First-principles data

| Formula | Symmetry | Case | Theory | Remark | Result | lab value |
|---|---|---|---|---|---|---|
| Fe2PCl | - | sheet | PBEsol | doubtful | average nearest-neighbor distance 2.295 Å; d_min(Fe–first shell) 2.265 Å | - |
| rhombohedral SrHf3O6 (strontium hafnium oxide) | R32, #155 | - | MACE-MPA-0 (machine-learned potential) | - | formation enthalpy -3.1 eV atom⁻¹ | - |
| trigonal ReWS2Se2 | P3m1, #156 | - | PBE+D3(BJ) | - | density of electronic states g(E) within roughly 0.4 eV on either side of the Fermi level 0.405 states/eV per atom | - |
| cubic perovskite YAlO3 | Pm-3m | - | PBEsol | - | theoretical E_gap 2.8 eV | - |
| InSbTe3 | - | two-dimensional crystal, -0.75% biaxial strain in its plane | PBEsol | - | average nearest-neighbor distance 2.951 Å; vertical height h between the lowest and highest atoms 7.123 Å; d_min(In–first shell) 2.853 Å; distance from In to its farthest first-shell neighbor 3.111 Å | - |
| orthorhombic Al3IrRu4NbTi | Amm2, #38 | -0.75% biaxial strain in the (100) plane | r²SCAN | - | cell parameter a 3.093 Å; lattice constant b 4.285 Å; c-axis lattice parameter 21.18 Å; density 9.683 g/cm³; average nearest-neighbor distance 2.559 Å; d_min(Ti–first shell) 2.497 Å | - |
| cubic ScCd3Ag4 intermetallic | Im-3m, #229 | on the lattice of Mg3ScAg4 | vdW-DF-C09 | - | D(EF) 0.495 states/eV per atom | - |
| rhombohedral Ru2N (ruthenium nitride) | R-3m, #166 | - | PBE | - | volume 11 Å³/atom | - |
| tetragonal Pb2NCl | P-4m2, #115 | - | PET-OMat-S (machine-learned potential) | without LO-TO splitting | ω_max(Γ) 378 cm-1 | - |
| hexagonal GaS (gallium sulfide) | P-6m2, #187 | - | SevenNet-0+D3(BJ) (machine-learned potential) | - | formation enthalpy -0.7 eV atom⁻¹ | GaS (P63/mmc): formation enthalpy = -46.4 kcal/mol, or -1.01 eV/atom (298 K, combustion calorimetry) |
| trigonal Hg2MgS2Se | P3m1, #156 | - | PBEsol | without LO-TO splitting | ω_max(Γ) 310 cm-1 | - |
| tetragonal Hf3ZrC4 (hafnium zirconium carbide) | P4/mmm, #123 | - | PBEsol | - | density 11.34 g/cm³; average nearest-neighbor distance 2.302 Å; cell parameter a 3.268 Å; c-axis lattice parameter 9.246 Å; avg. NN distance at the Zr site (6 neighbors) 2.317 Å | - |
| rhombohedral BiSbSe3 | R3m, #160 | - | PET-OMat-S+D3(BJ) (machine-learned potential) | - | elastic modulus C44 22.00 GPa | - |
| fluorite TiO2 | - | - | LDA | - | volume 9 Å³/atom | TiO2 (P42/mnm): volume = 10.40 Å³/atom (diffraction) |
| shcherbinaite (V2O5) | - | +3% biaxial strain in the (100) plane, other dimensions held | PBE | - | me* 3.39 m₀ | - |
| ScAlO3 | I4/mcm | on the lattice of YAlO3 | revPBE | - | theoretical smallest direct gap 2.472 eV | - |